Simulation summary

Y4ZrGe3 (P-31m); PBE; V/N 24.0 Å3/atom
TlBiO<sub>2</sub> (P4mm); HSE06; V/N 20.9 Å3/atom
NaTaO<sub>3</sub> (sodium metatantalate) (R3c); r2SCAN; static ε<sub>r</sub> 86.9; vs lab value: NaTaO3 (Pnma): static permittivity = 113.8 (polycrystal, microwave measurement at 3.52 GHz)
Sr<sub>2</sub>CuBeSi<sub>2</sub> (P-6m2); r2SCAN; net magnetization 0.00 μB/atom
LiMg2Ga (Fm-3m); r2SCAN; ρ(300 K) for 8 nm × 8 nm wire from r2SCAN 58.3 uOhm cm
FeSi-type rhenium monosilicide; r2SCAN; D<sub>calc</sub> 13.13 g/cm3; cohesion energy 6.40 eV/atom; N(E<sub>F</sub>) 0.617 per eV per atom; vs lab value: density = 13.07 g/cm³ (FeSi type)
IrBrCl<sub>2</sub> (C2/m); r²SCAN+rVV10; lowest optical phonon frequency at Γ 88 cm^-1; highest zone-centre phonon wavenumber with the longitudinal-optical (LO) correction 325 cm^-1
Li<sub>2</sub>YbTl (Fm-3m); r2SCAN (remark: the magnetic order is undecided); largest atomic magnetic moment 0.17 Bohr magnetons; net magnetization 0.03 T; magnitude of the spin polarization at the Fermi level 59 %; energy change from FM to the most stable non-FM ordering 1.1 meV per magnetic atom